Calculated properties

RbH2I [Pmmn, no. 59] was studied in rVV10, where its atomic volume equals 26.8 Å³ per atom.
SnPb2O4 [P1, no. 1] was studied in LDA, where its atomic volume equals 16.8 Å³ per atom.
Within HSE06, MgCdPt2In2 [P-4m2] (+1% biaxial strain in the (001) plane) is found to have an atomic volume of 21.7 Å³ per atom.
Within BEEF-vdW, CaCd2Sb2 [P-3m1, no. 164] (at a pressure of 6 GPa) is found to have an atomic volume of 26.7 Å³ per atom. Experimentally, CaCd2Sb2 (P-3m1) at ambient pressure has a volume of 28.44 Å³/atom (diffraction).
Within PBEsol, LaAgCdSb2 [P3m1, no. 156] (at a pressure of 1 GPa) is found to have an atomic volume of 27.0 Å³ per atom.
Ga4AlP2Sb3 [Cm, no. 8] was studied in MS-B86bl, where its atomic volume equals 25.5 Å³ per atom.
ordered GaP0.75As0.25 [P3m1, no. 156] (+0.5% isotropic strain within the (11-20) plane) was studied in r²SCAN, where its atomic volume equals 21.0 Å³ per atom.
ScRuGa [Imma, no. 74] was studied in r²SCAN, where its atomic volume equals 16.4 Å³ per atom.
ordered Ta2Mo0.5W2.5 [P4/mmm, no. 123] was studied in HSE06, where its atomic volume equals 16.5 Å³ per atom.
Within PBEsol, Zr6Ge2Al [P-62m, no. 189] is found to have an atomic volume of 20.0 Å³ per atom.
Within r²SCAN, VNb2TaC4 [Pmmm, no. 47] is found to have an atomic volume of 10.7 Å³ per atom.
Within rev-vdW-DF2, K2TaSBr5 [I4mm] is found to have an atomic volume of 30.5 Å³ per atom.
Ta5Sn [Cmmm] was studied in OFR2, where its atomic volume equals 18.2 Å³ per atom.
CdHgZn2Se4 [Cm, no. 8] was studied in r²SCAN, where its atomic volume equals 25.8 Å³ per atom.
Within PBEsol, Ag2Ga2SSe3 [C2] is found to have an atomic volume of 23.3 Å³ per atom.
ZrMo2C2 [Immm] was studied in HSE06, where its atomic volume equals 13.2 Å³ per atom.